Computed values

crystal & space group & system & theory & remark & result & experiment \\
\hline
rutile MgF2 & P42/mnm & +0.8% biaxial strain in the (001) plane & PBE & without LO-TO splitting & highest phonon wavenumber at q = 0 (without LO–TO splitting) 483 cm⁻¹ & unstrained MgF2 (rutile, P42/mnm): highest zone-centre phonon = 511.2 cm⁻¹ (single crystal, 300 K, Raman spectroscopy) \\
Ag$_{3}$In$_{4}$Sn & Pm & under uniaxial strain of +2% in the [001] direction, other dimensions fixed & PBEsol & - & density of states N(E) averaged over approximately E$_{F}$ ± 0.2 eV 0.371 states/eV per atom; E(ε) − E(0) 1.697 meV per atom; σ (uniaxial, tension positive) 1.211 GPa & - \\
anti-CdI2-type tantalum hemicarbide & - & biaxially strained by +2% in the (0001) plane & PBEsol & - & lowest optical-branch frequency at the BZ center (negative for an imaginary mode) 123.1 cm⁻¹ & - \\
WSSe & P$\bar{6}$m2 & biaxially strained by -3% in the (0001) plane & LDA+SOC & - & hole effective mass (harmonic mean over directions) 0.611 m0 & - \\
CdHgSe$_{2}$ & P$\bar{4}$m2 & - & PBE+D3 & - & bulk modulus B 49 GPa & - \\
Zn$_{3}$P$_{2}$O$_{8}$ & C2/c & -1.2% uniaxial strain parallel to [001] & PBE & - & E(ε) − E(0) 0.347 meV per atom; σ (uniaxial, tension positive) -0.437 GPa & - \\
SnGe$_{3}$Si$_{2}$N$_{8}$ & C2 & - & PET-MAD-S 1.6 (machine-learned potential) & - & shear modulus (VRH average) 107.3 GPa; modulus of elasticity (Hill average) 275.7 GPa & - \\
Ga$_{2}$SiO$_{5}$ & Pnnm & +1% biaxial (010) strain at constant perpendicular cell length & HSE06@PBE & - & computed minimum direct band gap 4.806 eV & - \\
LaPdNiGe2 & P4/nmm & - & PBE & - & magnetic moment 0.00 μB/atom & - \\
SrAl$_{6}$ZrO$_{12}$ & C2 & -3% biaxial (100) strain at constant perpendicular cell length & PBE & - & conduction-band effective mass 2.48 m0 & - \\
WMo$_{3}$ & Cmmm & -3% uniaxial strain parallel to [010] & PBE & doubtful & mean Fermi velocity ⟨v$_{F}$⟩ 7.237 10⁵ m/s & - \\
AlZr & P$\bar{6}$m2 & - & r2SCAN & - & density of states N(E) averaged over approximately E$_{F}$ ± 0.2 eV 1.095 states/eV per atom & - \\
Mo$_{2}$CSi & R$\bar{3}$m & - & LDA & - & density of states N(E) averaged over approximately E$_{F}$ ± 0.2 eV 0.768 states/eV per atom; mean Fermi velocity ⟨v$_{F}$⟩ 3.932 10⁵ m/s & - \\
GaAl$_{2}$BAs$_{4}$ & Pmm2 & - & MACE-MPA-0 (machine-learned potential) & - & lowest optical-branch frequency at the BZ center (negative for an imaginary mode) 72.95 cm⁻¹ & - \\
HfRuB & P$\bar{6}$2m & same cell size and shape as HfFeB & PBE & - & density of states N(E) averaged over approximately E$_{F}$ ± 0.2 eV 0.291 states/eV per atom & - \\
hcp elemental silver & - & biaxially strained by +1.5% in the (11$\bar{2}$0) plane & PBEsol & - & average volume per atom 16.9 Å³ per atom & unstrained Ag (P63/mmc): volume = 17.81 Å³/atom (diffraction) \\
CuNbO$_{3}$ & R$\bar{3}$c & - & PBE & - & average volume per atom 11.3 Å³ per atom & CuNbO3 (C2/m): volume = 13.54 Å³/atom (diffraction) \\
osmium sesquisilicide & Pbcn & biaxially strained by +1.5% in the (001) plane & PBE0@PBE & - & computed band gap E$_{g}$ 2.50 eV & unstrained Os2Si3 (Pbcn): band gap = 2.3 eV (direct, approximate) \\
zinc-blende SiGe & - & - & GW (G₀W₀@PBE) & - & computed minimum direct band gap 2.562 eV & - \\
MgCdCl4 & - & sheet, +1.5% biaxial strain in its plane & HSE06@PBE & - & computed minimum direct band gap 5.705 eV & - \\
LaZnSn & Ima2 & -0.8% uniaxial strain parallel to [010] & PBEsol & - & density of states N(E) averaged over approximately E$_{F}$ ± 0.2 eV 0.608 states/eV per atom & - \\
orthorhombic magnesium silicon nitride & - & +1.6% biaxial (001) strain at constant perpendicular cell length & PBEsol+D3 & - & hole effective mass (harmonic mean over directions) 1.374 m0 & - \\
ZrTi$_{3}$Si$_{3}$Ge & Pm & biaxially strained by +2.4% in the (001) plane & r2SCAN & - & average volume per atom 16.3 Å³ per atom & - \\
Sc$_{4}$Te$_{2}$Se & R$\bar{3}$m & - & PET-MAD-S 1.6 (machine-learned potential) & - & lowest optical-branch frequency at the BZ center (negative for an imaginary mode) 64.42 cm⁻¹ & - \\